Calculated properties

formula & space group & system & observed & method & remark & result \\
\hline
cubic intermetallic MoRhCu$_4$ & #216 & - & - & HISS & - & calculated band gap 0.00 eV \\
monoclinic Ba$_2$Cu$_2$Cd$_2$S$_5$ (barium copper cadmium sulfide) & #12 & +2% strain along the [001] axis, no transverse cell relaxation & - & r2SCAN & - & softest optical mode frequency at q = 0 (negative if unstable) 39.69 cm^-1; average electronic part of the relative permittivity 6.135; n$_∞$ (orientational average) 2.477 \\
orthorhombic RhTe$_5$ (rhodium telluride) & #65 & external pressure of 1.5 GPa & - & LDA & - & mean atomic volume 27.2 Å^3/atom \\
trigonal intermetallic PdAgCu & #156 & - & - & HSE06 & - & calculated band gap 0.00 eV \\
triclinic VCsOBrCl$_3$ & #1 & - & - & PBEsol & - & mean atomic volume 28.1 Å^3/atom \\
YPd2Sn & Fm-3m & at 2.5 GPa & YPd2Sn (Fm-3m) at ambient pressure: electron–phonon coupling constant 0.7 (polycrystal, by McMillan's formula, inverted McMillan formula from Tc and the Debye temperature) & PBEsol & doubtful & electron-phonon coupling strength λ 1.364 \\
Hf3SrBaSe8 & #8 & - & - & HSE06 & - & softest optical mode frequency at q = 0 (negative if unstable) 50.32 cm^-1 \\
tetragonal Al$_3$CuP$_2$S$_2$ & #115 & - & - & r2SCAN & - & calculated E$_g$^dir 1.520 eV \\
rhombohedral copper indium sulfide & #160 & - & CuInS2 (chalcopyrite, I-42d): density 4.75 g/cm³ & PBEsol & - & lattice constant a 3.883 Å; lattice parameter c 19.05 Å; mass density 4.855 g/cc; ⟨d$_{NN}$⟩ 2.328 Å \\
orthorhombic ScTi$_2$N (scandium titanium nitride) & #65 & - & - & HSE06 & - & polycrystalline transverse sound velocity 4.242 km/s; elastic Debye temperature θ$_D$ 568.4 K \\
1T-HfSe2 & P-3m1 & - & - & rev-vdW-DF2 & - & softest optical mode frequency at q = 0 (negative if unstable) 93.14 cm^-1; directionally averaged lattice thermal conductivity κ$_L$ at 300 K 7.654 W m⁻¹ K⁻¹; 300 K lattice thermal conductivity (LTC) transverse to the c axis 10.37 W m⁻¹ K⁻¹; c-axis component of the lattice thermal conductivity tensor at 300 K 2.224 W m⁻¹ K⁻¹; mean phonon thermal conductivity κ$_{ph}$ at 300 K, excluding phonon-isotope scattering 7.734 W m⁻¹ K⁻¹ \\
trigonal AlIn$_2$P$_2$As & #156 & under biaxial strain of +0.5% in the (0001) plane & - & RS-DDH & - & calculated band gap 1.54 eV \\